At the HSE06 hybrid DFT level, layered perovskite Ca₃Ti₂O₇ shows a computed least direct gap of 4.11 eV. Measurements on it find a band gap of 3.94 eV (single crystal, 300 K, optical absorption).
According to r2SCAN meta-GGA, Rb₃Mn₂Br₇ [I4/mmm, no. 139] has a volume of 32.9 Å³ per atom.
At the r2SCAN meta-GGA level, Zr₅S₂ [C2/c, no. 15] shows a density of 6.28 g/cm³, an energy above competing phases of 58 meV/atom, a cohesive energy of 5.92 eV/atom and a states at Fermi level of 0.56 per eV per atom.
According to r2SCAN meta-GGA, Sc₆Sb₅Se [C2/m, no. 12] has a net magnetic moment of 0.00 μB per atom.
At the r2SCAN meta-GGA level, the (213) facet of Fe₂BiO [I4₁/amd, no. 141] shows a surface energy of 0.36 J/m².
At the r2SCAN+rVV10 level, ScIn₃S₆ [R3, no. 146] shows a volume of 21.8 Å³ per atom.
According to r2SCAN+rVV10, CaCe(AsO₄)₂ [I4̄m2, no. 119] has a net magnetic moment of 0.00 μB per atom.
At the r2SCAN+rVV10 level, the (0001) surface of 1T-PtSe2 [P-3m1] shows a surface energy of 0.20 J/m².